Calculated properties

| Crystal | Space group | Case | Theory | Remark | Result | measured |
|---|---|---|---|---|---|---|
| θ-tantalum nitride | P-6m2 | -2% biaxial strain in the (0001) plane | MACE-MPA-0 (machine-learned potential) | - | strain energy E$_{s}$ 22.21 meV/atom; average in-plane stress (tensile positive) -16.63 GPa | - |
| ZrTa2Si6 | C222 | - | rSCAN | doubtful: it includes the strain energy of another functional's geometry | formation energy -0.5 eV per atom | - |
| MnZnBr$_{4}$ | P2/m | - | rev-vdW-DF2 | - | conduction-band effective mass 0.93 m₀ | - |
| CaSb2O6 | P-31m | on the lattice of PbSb2O6 | HSE | - | calculated electronic band gap 4.3 eV | unstrained CaSb2O6 (layered structure, P-31m): band gap 3.6 eV |
| MgCd$_{2}$HgTe$_{4}$ | Amm2 | - | GGA-PBE | without LO-TO splitting | highest-frequency Γ mode without LO–TO splitting 239 1/cm | - |
| MoAg | R-3m | - | PW91 | - | formation energy 0.5 eV per atom | - |
| PbZnS2 | P3m1 | - | rev-vdW-DF2 | - | conduction-band effective mass 0.42 m₀ | - |
| LiGaO$_{2}$ (lithium gallate) | Pna2$_{1}$ | - | LDA | - | formation energy -2.3 eV per atom | - |
| TaVN$_{2}$ | P3m1 | - | GGA-PBEsol | - | crystallographic density D$_{x}$ 9.298 g/cc; avg. NN distance r$_{NN}$ 1.894 Å; lattice constant a 3.059 Å; length of lattice vector c 5.727 Å; ⟨d$_{NN}$⟩ (V site, 4-fold coordination) 1.899 Å | - |
| Pd$_{3}$Ni$_{5}$ | P2/m | +0.75% shear strain between [100] and [010] | GGA-PBEsol | - | net spin moment 0.6 μB/atom | - |
| GePb$_{2}$C$_{2}$ | R3m | - | rVV10 | - | formation energy 0.9 eV per atom | - |
| Be$_{2}$Ti | Fd-3m | at 9 GPa | RPBE | - | DOS near E$_{F}$ (about ±0.2 eV) 0.414 states/eV per atom; spin polarization ratio near the Fermi energy 24.01 %; largest on-site spin moment 0.985 μB | - |
| pyrite-type silica | - | at 8 GPa | GGA-PBE | - | conduction-band effective mass 0.36 m₀ | SiO2 (amorphous): electron mass 0.5 m_e (film, tunnelling effective mass, thermally grown thin oxide, Fowler-Nordheim tunnelling) |
| VNbP$_{2}$ | P3m1 | at 6 GPa | GGA-PBEsol | - | calculated electronic band gap 0.0 eV | - |
| cuprite (cuprous oxide) | - | +2.4% biaxial strain in the (111) plane | PW91 | - | calculated electronic band gap 0.4 eV | unstrained Cu2O (cuprite, Pn-3m): band gap 2.17 eV |
| PdPb2 | I4/mcm | at 2 GPa | GGA-PBEsol | - | volume change -2.305 % | - |
| LaZrNO2 | Pmma | - | GGA-PBEsol | - | calculated E$_{g}$ (direct) 1.310 eV | LaZrNO2 (Pnma): band gap 2.8 eV |
| LaCoO3 | Imma | - | GGA-PBEsol | - | lattice constant a 5.326 Å; b 7.547 Å; length of lattice vector c 5.422 Å; crystallographic density D$_{x}$ 7.493 g/cc; avg. NN distance r$_{NN}$ 2.012 Å | LaCoO3 (R-3c): density 7280 kg/m³ (298 K, theoretical density from lattice constants) |
| InGa3Te2Se2 | P3m1 | -1.6% biaxial strain in the (0001) plane | r2SCAN+D4 | - | calculated electronic band gap 0.9 eV | - |
| Hf$_{5}$CN$_{4}$ | R-3m | +1.5% uniaxial strain along [1-100], other dimensions held | PET-MAD-S 1.6 (machine-learned potential) | - | strain energy E$_{s}$ 3.120 meV/atom; uniaxial stress (tension positive) 5.672 GPa | - |
| Pd$_{5}$AuSn$_{2}$ | Amm2 | at 4 GPa | GGA-PBEsol | - | distance from gold to the furthest atom in its first coordination sphere 2.910 Å; volume change -2.141 % | - |
| ZrSi$_{2}$CGe$_{2}$ | Imm2 | - | LDA | - | atomic volume 19 Å3/atom | - |
| Li$_{2}$InCl$_{5}$ | I4/m | - | GGA-PBE | - | elastic stiffness c11 44.97 GPa; elastic stiffness c12 6.26 GPa; elastic stiffness c13 11.73 GPa; elastic stiffness c33 49.97 GPa; elastic stiffness c44 -3.26 GPa | - |
| LaPd$_{2}$P$_{2}$ | I4/mmm | - | GGA-PBE | - | formation energy -1.0 eV per atom | - |